GGA-PBEsol predicts that Ag2AlBSe4 (I-4) (remark: doubtful) has a mean clamped-ion dielectric constant of 8.390 and an orientationally averaged refractive index in the long-wavelength limit of 2.897. HSE06 hybrid DFT gives YScIn2N4 (P4mm) ((001)-plane biaxial strain: +1%) (remark: without LO-TO splitting) a top zone-centre optical mode of 648 cm-1. PET-OMAD-S+D3(BJ) (machine-learned potential) gives NaCaAlH6 (F-43m) an atomic volume of 9.3 Å³ per atom. optPBE-vdW gives KCs2P (Fm-3m) an E_f of -0.18 eV per atom. HSE06+D3(BJ) gives ordered GaInTe2.5Se0.5 (Cm) (remark: without LO-TO splitting) a top zone-centre optical mode of 264 cm-1. GGA-PBEsol gives IrRu (R-3m) an atomic volume of 13.7 Å³ per atom. HISS gives O (oxygen) (P4_2/mnm) (external pressure of 3 GPa) a magnetization M of 1.00 μB/atom. r²SCAN+D3(BJ) predicts that ZnPI (Cmcm) (remark: without LO-TO splitting) has a top zone-centre optical mode of 372 cm-1. HSE06 hybrid DFT gives corundum-type indium sulfide ((10-10)-plane biaxial strain: +0.5%) a calculated minimum direct band gap of 1.623 eV, a strain-induced change in total energy of 0.403 meV atom⁻¹ and a mean in-plane stress (negative in compression) of 0.585 GPa. In experiments on unstrained In2S3 (β, I41/amd), the smallest direct gap is 2.03 eV (300 K, optical). SevenNet-l3i5 (machine-learned potential) predicts that ordered Mg0.25Hg0.75S0.5Te0.5 (Pm) ((001)-plane biaxial strain: -0.8%) has an atomic volume of 30.7 Å³ per atom. GGA-PBEsol gives Rb2GeSeTe (P2_1/m) a hole effective mass mh* harmonically averaged over directions of 0.446 m_e, a Hill-averaged shear modulus GH of 5.61 GPa, an E_Hill of 14.84 GPa, a Poisson's ratio from the Hill-averaged bulk and shear moduli of 0.323 and a longitudinal wave velocity of the polycrystalline aggregate of 2.347 km s⁻¹. SevenNet-l3i5 (machine-learned potential) predicts that ordered LiCdP0.5Sb0.5 (R3m) has a Hill-averaged shear modulus GH of 16.96 GPa, an E_Hill of 44.72 GPa, a c11 of 64.70 GPa, a c12 of 32.42 GPa, a c13 of 27.54 GPa and a c33 of 65.79 GPa. PET-OMat-S (machine-learned potential) gives D022 TaNi3 ((001)-plane biaxial strain: -2.4%) an atomic volume of 12.0 Å³ per atom. Measurements on unstrained TaNi3 (I4/mmm) find a volume of 12.26 Å³/atom (diffraction). GGA-PBEsol gives Ca6ZrS8 (Fm-3m) a calculated bandgap energy of 1.94 eV. r2SCAN meta-GGA predicts that B5N4P (I-4) (remark: without LO-TO splitting) has a top zone-centre optical mode of 1075 cm-1. GGA-PBEsol predicts that Y4Al3GaO12 (P-1) has an electron effective mass m* of 0.59 m_e. DFT-LDA gives In2GaN2As (P3m1) a N(E) within ~0.2 eV of EF of 0.089 states/eV per atom. r2SCAN meta-GGA gives SrCa2AgN (P4/mmm) a ρλ product along [001] of 19.73 10⁻¹⁶ Ω m². PET-OMat-S (machine-learned potential) predicts that ordered W1.5Mo1.5Rh (P-4m2) has a B0 of 269 GPa. GGA-PBEsol predicts that LuPt2Al3 (P6/mmm) has a calculated bandgap energy of 0.00 eV. PET-OMAD-S (machine-learned potential) predicts that SrMgZn2Ga2 (P-3m1) has an atomic volume of 20.2 Å³ per atom. evGW0@r²SCAN gives Mg2ZnO3 (Immm) a calculated bandgap energy of 5.70 eV. PET-OMat-S (machine-learned potential) gives YZr3Co6Al2 (R3m) a Hill-averaged shear modulus GH of 63.82 GPa, an E_Hill of 167.2 GPa, a highest Gamma-point phonon wavenumber of the calculated cell of 421.6 cm-1, a ΔH_mix relative to Zr2Co3Al (R-3m) and Y2Co3Al (R-3m) of 13.57 meV atom⁻¹, a Poisson's ratio from the Hill-averaged bulk and shear moduli of 0.310 and a longitudinal wave velocity of the polycrystalline aggregate of 5.668 km s⁻¹. r2SCAN meta-GGA predicts that Na2AgTlBr3Cl3 (P1) has a Br–neighbour distance averaged over the 4 closest atoms of 2.869 Å.